First-principles data

PBE+D3(BJ) predicts that Mo2S3Se [P-6m2, #187] has a volume per atom of 17.8 Å3/atom. GFN1-xTB (tight binding) predicts that SnSiGe2 [P3m1] (+1.2% uniaxial strain along [1-100]) has a strain energy per atom of 0.513 meV atom⁻¹ and a uniaxial stress σ (positive in tension) of 0.702 GPa. PBEsol0 predicts that PbCdS2 [P-6m2, #187] has a computed energy gap of 0.00 eV. r2SCAN gives B2 MgY (initially CsCl-type) a bulk modulus K of 44 GPa. Experimentally, it has a bulk modulus of 42 GPa (Voigt average from measured stiffnesses). revPBE gives rocksalt SrSe (under uniaxial strain of +2.4% in the [001] direction) a harmonic average of the effective mass of holes over crystal directions of 0.437 m₀. r²SCAN+D3(BJ) predicts that WPtS2Te2 [P-6m2, #187] has a volume per atom of 22.0 Å3/atom. PET-OMAD-S (machine-learned potential) predicts that rock-salt LaN [Fm-3m] has a longitudinal wave velocity of the polycrystalline aggregate of 5.932 km/s, an aggregate shear-wave velocity VS of 2.744 km/s and a Debye temperature from elastic constants of 348.2 K. In the lab, it shows a Debye temperature of 300 K (calorimetric). PET-OMat-S (machine-learned potential) predicts that In6Se7 [P2_1/m, #11] (under uniaxial strain of +0.8% in the [010] direction) has a strain energy per atom of 0.280 meV atom⁻¹ and a uniaxial stress σ (positive in tension) of 0.410 GPa. PBE predicts that Hf5C2N3 [R-3m] (-1.5% biaxial strain in the (0001) plane) has an out-of-plane strain ε⊥ for the (0001) orientation of 0.939 %. PBEsol predicts that Sc5InN6 [C2/m, #12] has a harmonic average of the effective mass of holes over crystal directions of 0.398 m₀, an arithmetic mean of the Voigt and Reuss shear moduli of 145.9 GPa and a Young's modulus (Voigt–Reuss–Hill average) of 354.5 GPa. PBE gives Ga4Al4N5P3 [Pm, #6] a unit-cell edge length a of 4.783 Å, a unit cell dimension b of 3.440 Å, a c-axis lattice parameter of 13.97 Å, a density of 3.971 g/cm³, a mean nearest-neighbour distance of 2.008 Å and a lattice parameter β (conventional cell) of 90.32 °. rev-vdW-DF2 predicts that CdZnSe2 [P3m1, #156] has an energy difference ΔE with respect to the R3m phase of 4.33 meV atom⁻¹. MACE-MPA-0 (machine-learned potential) predicts that ZnO [F-43m] (remark: without LO-TO splitting) has a highest-frequency Γ mode without LO–TO splitting of 355 cm⁻¹. As measured, ZnO (P63mc) has a highest zone-centre phonon of 552 cm⁻¹ (the silent B1 mode, at 10 K, by inelastic neutron scattering, on a single crystal). PBEsol gives MgTe3 [P-42_1m, #113] (under biaxial strain of -3% in the (001) plane) a unit-cell edge length a of 7.538 Å, a c-axis lattice parameter of 4.493 Å, a density of 5.296 g/cm³, a mean nearest-neighbour distance of 2.810 Å, a shortest center-to-vertex distance in the Mg coordination polyhedron of 2.793 Å and a longest Mg bond length in the first coordination shell of 2.793 Å. SevenNet-0 (machine-learned potential) gives MnSn3Te4 [Pm-3m] (remark: not the ground state) a formation energy of -0.17 eV/atom. WC predicts that Ga3AlAs3Sb [Pmm2, #25] (remark: doubtful: it includes the strain energy of another functional's geometry) has a formation energy of -0.25 eV/atom. PBEsol predicts that PbHfSb2S2 [P4mm] (remark: doubtful: it includes the strain energy of another functional's geometry) has a formation energy of -0.54 eV/atom. PBEsol+D3(BJ) predicts that 2H-InAs (remark: without LO-TO splitting) has a highest-frequency Γ mode without LO–TO splitting of 224 cm⁻¹. Experimentally, InAs (P63mc) has a highest zone-centre phonon of 217.2 cm⁻¹ (nanostructure, 78 K, Raman scattering). PBE+U gives RbGdMo2O8 [C2/c, #15] a largest atomic spin magnetic moment of 6.840 μ_B. WC predicts that rocksalt GaN has a ΔE relative to the WZ phase of 417.3 meV atom⁻¹. PET-OMat-S (machine-learned potential) predicts that InGa4AlSb6 [Cm] (-3% biaxial strain in the (001) plane) has a volume per atom of 30.0 Å3/atom. PBEsol predicts that pyrite-type CdSe2 has a density of 6.201 g/cm³, a mean nearest-neighbour distance of 2.519 Å, a unit-cell edge length a of 6.616 Å and an average of the 6 shortest interatomic distances from the Cd site of 2.795 Å. In experiments on it, a = 6.615 Å. PBE+U predicts that Ba5Mn2BiO10 [I4/mmm, #139] has a volume per atom of 16.4 Å3/atom. LDA predicts that AgCuAu [I4mm, #107] (under 16 GPa) has a volume per atom of 13.5 Å3/atom. rev-vdW-DF2 gives Mo3VTe8 [P-6m2, #187] (ε_biax = +3% in the (0001) plane, all other strains zero) a mean nearest-neighbour distance of 2.748 Å, a shortest center-to-vertex distance in the Mo coordination polyhedron of 2.756 Å and a longest Mo bond length in the first coordination shell of 2.758 Å. PBE gives InNbO4 [P-4m2] a formation energy of -2.08 eV/atom. GW (G0W0 from LDA) gives TiOF2 [P4/mmm, #123] (under 6 GPa) (remark: doubtful: the step to a band edge, which was taken from another method's bands, may not hold here) a computed energy gap of 4.27 eV. When TiOF2 (cubic, Pm-3m) at ambient pressure is measured, the band gap is 2.97 eV (powder, UV-Vis diffuse reflectance). HSE06@PBE gives monoclinic NaOH (under uniaxial strain of +1.6% in the [001] direction) a computed energy gap of 4.54 eV. PBEsol predicts that YSc4InN6 [Amm2] (+1.2% biaxial strain in the (001) plane) has a volume per atom of 14.1 Å3/atom. vdW-DF-cx gives YScIn2N4 [Cm, #8] ([001], [010] shear strain component = +3%) a computed direct gap Eg,dir of 1.171 eV. PBEsol gives Al5P4As [R3m, #160] an electron effective mass m* of 0.32 m₀. GFN1-xTB (tight binding) predicts that Ga6PAs5 [Cm, #8] (under biaxial strain of -0.75% in the (001) plane) has a strain energy per atom of 1.011 meV atom⁻¹ and a mean biaxial stress (tension positive) of -0.922 GPa.